DFT results

At the DFT (PBEsol) level, orthorhombic CrHf₂N₃ (Immm) shows an E_form of -1.41 eV per atom.

At the PET-OMAD-S (machine-learned potential) level, Al3PN2 (P3m1) shows a c44 of 63.14 GPa, a VRH Poisson's ratio of 0.285, a theoretical Vickers hardness (H_v, empirical model) of 10.29 GPa, a longitudinal wave velocity of the polycrystalline aggregate of 8.797 km/s, a polycrystalline transverse sound velocity of 4.827 km/s and a Θ_D (elastic) of 677.2 K.

At the DFT (PBEsol) level, trigonal Bi₂Cd₂Mg (P-3m1) shows a V/N of 27.8 Å³/atom.

According to HSE06 hybrid DFT, SnGeSi6 (Pm) (+1.5% shear strain between [100] and [001]) has a calculated band-gap energy of 0.44 eV.

According to vdW-DF3-opt2, cubic InAgC₄N₄ (P-43m) has a shear modulus (VRH average) of 0.71 GPa, a Hill-averaged Young's modulus of 2.11 GPa, a c11 of 31.03 GPa, a c12 of 30.23 GPa and a c44 of 1.04 GPa.

At the SCAN+rVV10 level, C54 TiSi₂ shows an average DOS within approximately ±0.2 eV of the Fermi level of 0.346 states/eV per atom.

According to r2SCAN meta-GGA, cubic InPdPtSc (F-43m) has a lowest zone-centre optic mode frequency (negative when imaginary) of 80.97 cm^-1.

At the TM level, cubic InSr₃O (Pm-3m) shows an average DOS within approximately ±0.2 eV of the Fermi level of 0.922 states/eV per atom.

According to r2SCAN+D3(BJ)-ATM, tetragonal HgLi₂SiSe₄ (I-42m) has an E_form of -0.84 eV per atom.

At the rev-vdW-DF2 level, CdO (Fm-3m) (+1.6% biaxial strain in the (001) plane) (remark: without LO-TO splitting) shows a highest optical phonon frequency at Γ of 293 cm^-1. Experiment gives unstrained CdO (rocksalt, Fm-3m) a highest zone-centre phonon of 262 cm⁻¹ (infrared measurements).

At the r2SCAN+D3(BJ)-ATM level, Pd7Al (Fm-3m) (on the lattice of Ag7Al) shows a calculated band-gap energy of 0.00 eV.

According to PET-MAD-S 1.6 (machine-learned potential), rhombohedral B₂AsSb (R3m) (under uniaxial strain of +3% in the [1-100] direction) has an E(ε) − E(0) of 9.299 meV atom⁻¹ and a uniaxial tensile stress (negative in compression) of 6.402 GPa.

According to DFT (PBEsol), tetragonal CoRh₅ (P4/mmm) has a V/N of 13.0 Å³/atom.

At the DFT (PBEsol) level, Zr3MoSi2 (Fmm2) shows an E_form of -0.70 eV per atom.

At the HSE06 hybrid DFT level, tetragonal BiIn₂LiS₂ (I-4m2) (remark: doubtful: it includes the strain energy of another functional's geometry) shows an E_form of -0.61 eV per atom.

At the BLYP level, orthorhombic AuMgSrSiGe (C222₁) (remark: doubtful: it includes the strain energy of another functional's geometry) shows an E_form of -0.48 eV per atom.

According to PET-OMat-S (machine-learned potential), tetragonal WNb₃Ta₄ (P4/mmm) has a shear modulus (VRH average) of 26.62 GPa, a Hill-averaged Young's modulus of 76.30 GPa, a c11 of 249.2 GPa, a c12 of 164.3 GPa, a c13 of 158.1 GPa and a c33 of 246.8 GPa.

According to HSE06 hybrid DFT, orthorhombic W₂NbC (Cmcm) (remark: without LO-TO splitting) has a highest optical phonon frequency at Γ of 535 cm^-1.

According to AM05, tetragonal Pd₃ScMg₂ (P4/mmm) (under uniaxial strain of +1.5% in the [110] direction) has a V/N of 16.3 Å³/atom.

According to DFT (PBEsol), hexagonal NbTaC₂ (P-6m2) has a lowest zone-centre optic mode frequency (negative when imaginary) of 206.7 cm^-1.

At the MS0 level, CsMg4As3 (P4/mmm) shows a calculated lowest direct band-gap energy E_dir of 1.759 eV.

At the LDA (VWN) level, orthorhombic Ag₃Pd₅ (Cmmm) (under uniaxial strain of -0.8% in the [010] direction) shows an average DOS within approximately ±0.2 eV of the Fermi level of 0.867 states/eV per atom.

According to optPBE-vdW, Mg3BeS4 (R-3m) (remark: doubtful) has a hole conductivity effective mass (directional harmonic mean) of 0.589 m0.

At the DD-r2SCANH level, antifluorite Rb₂O shows a calculated lowest direct band-gap energy E_dir of 4.455 eV.

According to DFT (PBEsol), tetragonal CrMo₂W (P4/mmm) has a K_0 of 287 GPa.

According to PET-OMat-S (machine-learned potential), trigonal Zn₃Cd₂SnTe₆ (P3m1) has an E_form of -0.38 eV per atom.

At the PET-MAD-S 1.6 (machine-learned potential) level, monoclinic AlAgRbF₆ (C2) (with the lattice vectors of RbAgGaF₆) (remark: without LO-TO splitting) shows a highest optical phonon frequency at Γ of 609 cm^-1.

According to MS0, Mg2Sc6BO (Fm-3m) has an E_form of -0.74 eV per atom.

According to DFT-LDA, rhombohedral AlZnPdBa (R3m) has a calculated band-gap energy of 0.00 eV.

At the PET-OMat-S (machine-learned potential) level, monoclinic Zn₃Ag₆AuCd₂ (C2/m) shows a V/N of 17.7 Å³/atom.

According to PET-OMat-S (machine-learned potential), rhombohedral Cd₄SSeTe₂ (R3m) (remark: without LO-TO splitting) has a highest optical phonon frequency at Γ of 249 cm^-1.

According to PET-OMat-S (machine-learned potential), orthorhombic SnFeAg₂S₄ (Fmm2) has a V/N of 23.1 Å³/atom. Measurements on SnFeAg2S4 (I-42m) find a volume of 22.57 Å³/atom (diffraction).